Calculated properties

Task: estimate the PBEsol result for the point defect Zn$_{Pt}$ in face-centered cubic Pt (1 in 27).
Answer: electronic DOS in a window of about ±0.4 eV centered on the Fermi energy 1.330 states/eV per atom

Task: estimate the MACE-MPA-0 (machine-learned potential) result for RuNiGe$_2$ in P2$_1$.
Answer: lowest zone-centre optic mode frequency (negative when imaginary) 98.55 cm⁻¹

Q: What does revPBE give for the (11$\bar{2}$0) facet of GaAlBAs$_3$ in P3m1 (5.8 Å film)?
A: The ionization energy is 4.49 eV.

Task: estimate the r2SCAN result for the (001) surface of TiAl2 in Cmcm (5.6 Å film).
Answer: electronic DOS in a window of about ±0.2 eV centered on the Fermi energy 0.573 states/eV per atom

Q: What does PBE give for a neutral K interstitial in K2MnPI in Ima2 (30-atom cell) (remark: not the ground state)?
A: The maximum displacement of a host atom from its unrelaxed position is 2.640 angstrom.

Task: estimate the PET-OMAD-S (machine-learned potential) result for Si8Ge6SnC in Cm.
Answer: G$_H$ 47.82 GPa, modulus of elasticity (Hill average) 120.1 GPa, maximum zone-centre vibrational frequency of the computational cell 604.0 cm⁻¹ and mixing enthalpy with respect to Pm Si$_4$Ge$_3$Sn and Pm Si$_4$Ge$_3$C 13.79 meV per atom

Q: What does PBEsol give for the (010) facet of Co2Si-type Ni$_2$Ge (5.7 Å film)?
A: The avg. NN distance r$_{NN}$ is 2.360 angstrom, the film thickness measured between the outermost atomic centers is 4.105 angstrom and the closest atom–atom distance is 2.332 angstrom.

Task: estimate the r2SCAN result for MoAlB MAB phase in Cmcm.
Answer: unit-cell parameter a 3.204 angstrom, length of lattice vector b 13.97 angstrom and lattice parameter c 3.100 angstrom
Measurements on it find a = 3.199, b = 13.922, c = 3.094 Å (single crystal, 293 K, single-crystal diffraction, on the paper's own axes).